Computed values

At the GGA-PBE level, the tetragonal YTaO4(100) surface [I-4m2] (4.0 Å film) shows a surface energy of 0.6 J/m².

In experiments on CuInSe2 (chalcopyrite, I-42d), the electron affinity is 4.26 eV. According to PBE+D3, the alpha-CuInSe2(110) surface (4.2 Å film) has an electron affinity of 3.8 eV.

At the r²SCAN level, the cubic MoRuSi(110) surface [F-43m] (10.2 Å film) shows a mean distance to the nearest neighbour of 2.441 Å, a distance between the film's outermost nuclei of 8.108 Å and a shortest distance between two atoms of 2.393 Å.

At the GGA-PBEsol level, substitutional Ga on the Ge site (GaGe) (site 1 of 2) in monoclinic Ge2SiN4 [Cc] (1 in 8) shows a substitution energy of 0.8 eV.

According to GGA-PBEsol, the orthorhombic TaVO4(100) surface [Cmmm] (9.8 Å film) has a net moment of 0.3 μB per atom.

According to r²SCAN, substitutional Mo on the Nb site (MoNb) in tetragonal NbRh [P4/mmm] (1 in 16) has a lattice constant a of 2.850 Å, a lattice constant c of 3.840 Å, a mean distance from the doped site to its 12 nearest neighbours of 2.756 Å and a change in volume per atom of -0.251 %.

According to GGA-PBEsol, monoclinic Li4In2GaAs [C2/m] has a volume of 17 Å³ per atom.

According to GGA-PBEsol, NbCoSn [I-4m2] (under -1.5% of biaxial strain in the (001) plane) has a lattice constant a of 4.103 Å and a lattice constant c of 5.950 Å.

At the GGA-PBEsol level, substitutional Pb on the Sb site (PbSb) in cubic NiSbS [P213] (25% Pb) shows a density of states within about 0.4 eV of the Fermi level of 0.464 states/eV per atom.

At the SevenNet-l3i5 (machine-learned potential) level, monoclinic ordered Ge0.2Si0.8 [Cm] shows a volume of 21 Å³ per atom.

At the revTPSS level, a neutral Hf vacancy in HfNbS4 [P-3m1] (24-atom cell) shows a density of states within about 0.4 eV of the Fermi level of 0.665 states/eV per atom.

According to r²SCAN+rVV10, alpha-ZrNI [Pmmn] has a mean electron mass of 0.45 electron masses.

Experiment gives WTe2 (Pmn21) a work function of 4.9 eV ((001) face, laser ARPES). At the PBE+D3(BJ) level, a two-dimensional crystal of Td-WTe2 (2 layers) shows a work function of 4.4 eV.

According to optB88-vdW, a two-dimensional crystal of Hf3ZrS2Se4Te2 (remark: doubtful: it includes the strain energy of another functional's geometry) has an energy of mixing from Hf2SSe2Te and Zr2SSe2Te as such sheets of -0.894 meV/atom.

According to GGA-PBEsol, the trigonal Ta2NbC3(10-10) surface [P-3m1] (5.4 Å film) has a density of states within about 0.2 eV of the Fermi level of 0.363 states/eV per atom.

According to PBE0@PBE, substitutional O on the F site (OF) in alpha-quartz BeF2 [P3121] (16.7% O) has a computed widest gap near the Fermi level of 5.134 eV, a computed gap between filled and empty levels of 4.584 eV, a net spin moment of the cell of 1 μB and a largest spin moment on one atom of 0.516 μB.

Experiment gives the (111) surface of Cu (Fm-3m) a work function of 4.94 eV (single crystal, (111) face, clean surface). According to GGA-PBEsol, the Cu(111) surface (22.7 Å film) has a work function of 4.9 eV.

At the TPSS level, neutral As on the Nb site (AsNb) (site 1 of 2) in trigonal NbMoAs2 [P-3m1] (32-atom cell) shows a density of states within about 0.4 eV of the Fermi level of 0.458 states/eV per atom.

At the GGA-PBE level, the (11-20) surface of MgCdSe2 [P3m1] (4.3 Å film) shows a computed band gap of 2.6 eV.

According to PBE+D3(BJ), a two-dimensional crystal of monoclinic Sb2SeTe2 [Pm] (2 layers) has a mean distance to the nearest neighbour of 2.938 Å, a height between the outermost atoms of 17.16 Å and a mean spacing of the layers of 9.861 Å.

According to MACE-MPA-0 (machine-learned potential), SnGeSi10 [Pm] has a shear modulus (Hill average) of 42.86 GPa, a Young's modulus (Hill average) of 109.3 GPa, a highest zone-centre vibration of the computed cell of 423.5 cm⁻¹, an energy of mixing from GeSi5 and SnSi5 in the P2/m structure of -0.932 meV/atom, a Poisson's ratio (Hill average) of 0.275 and a Vickers hardness (empirical estimate) of 6.472 GPa.

According to vdW-DF-C09, the neutral S vacancy (VS) (site 2 of 6) in monoclinic WMo3S6Se2 [Cm] (24-atom cell) has a computed widest gap near the Fermi level of 0.314 eV and a computed gap between filled and empty levels of 0.314 eV.

At the GGA-PBE level, a (110) film of ZnO (about 10 Å thick) shows an electron affinity of 4.9 eV.

At the r²SCAN level, the orthorhombic ordered NiGe0.5Si0.5(110) surface [Pmm2] (9.1 Å film) (remark: doubtful: it includes the strain energy of another functional's geometry) shows a surface energy of 0.9 J/m².